Calculations on Janus PtSSe with PBE+D3(BJ) yield a density of states at the Fermi energy of 0.141 states/eV per atom, a G_VRH of 47.42 GPa, an E_Hill of 115.3 GPa, an elastic constant C11 of 209.9 GPa, an elastic constant C12 of 63.65 GPa and an elastic constant C13 of 38.93 GPa.
With MACE-MPA-0 (machine-learned potential), we obtain for SnPb2Ge3 (I-4m2) (remark: without LO-TO splitting) an ω_max(Γ) of 170 cm^-1.
With PBE, we obtain for Li₂Au₃Cl₆ (C2/m, monoclinic) (remark: doubtful: the average over energy may be far from the value at the Fermi level itself, and can even change the other way) an electronic density of states near the Fermi level (within about 0.4 eV) of 0.368 states/eV per atom.
With PET-OMAD-S+D3(BJ) (machine-learned potential), we obtain for a two-dimensional structure of PtS₂ (platinum(IV) sulfide) a wavenumber of the lowest-lying optical phonon at the Brillouin zone centre (negative if imaginary) of 301.7 cm^-1.
With PBE, we obtain for RhPd₂ (C2/m, monoclinic) a V/N of 14.9 Å³/atom.
Calculations on a sheet of As2Sb2SeTe5 with PBE yield a computed lowest direct band-gap energy E_dir of 0.493 eV.
With optB88-vdW, we obtain for B2 TiRu (Pm-3m) a V/N of 14.7 Å³/atom. Experimentally, it has a volume of 14.42 Å³/atom (diffraction).
Calculations on cubic zinc-blende aluminum nitride (fixed GaN cell) with LAK yield a computed band gap Eg of 4.22 eV. When unstrained AlN (zinc blende, F-43m) is measured, the band gap is 5.34 eV (indirect).
Calculations on Mn₆AgZnN₂ (P4/mmm, tetragonal) with LDA yield a magnetic moment per atom of 0.87 μB/atom.
Calculations on K₂CoF₅ (C2/m, monoclinic) with PBE+U yield a largest on-site spin moment of 3.230 μ_B.
Calculations on GaAl3N4 (Pm) (+0.75% biaxial strain in the (001) plane) with PBEsol yield a static k value of 9.1.
With HSE06, we obtain for antifluorite sodium telluride a computed band gap Eg of 3.05 eV.
Calculations on orthorhombic zinc germanium nitride (Pna2₁, orthorhombic) (ε_biax = +2% in the (001) plane) with r2SCAN yield a computed band gap Eg of 1.93 eV. In the lab, unstrained ZnGeN2 (beta-NaFeO2-type orthorhombic, Pna21) shows a band gap of 3.4 eV (powder, UV-vis diffuse reflectance).
Calculations on Si₃C (R3m, rhombohedral) (-3% axial strain in the [0001] direction) with r2SCAN (remark: without LO-TO splitting) yield an ω_max(Γ) of 768 cm^-1.
With MACE-MPA-0 (machine-learned potential), we obtain for Ag₄PdNiSn₂ (Pm, monoclinic) (ε_biax = +1% in the (001) plane) a V/N of 17.9 Å³/atom.
With CHGNet 0.3.0 (machine-learned potential), we obtain for FePt₂Cu (Pmmm, orthorhombic) (+2% axial strain in the [010] direction) an E_strained − E_unstrained of 0.751 meV per atom and a uniaxial stress σ (positive in tension) of 0.924 GPa.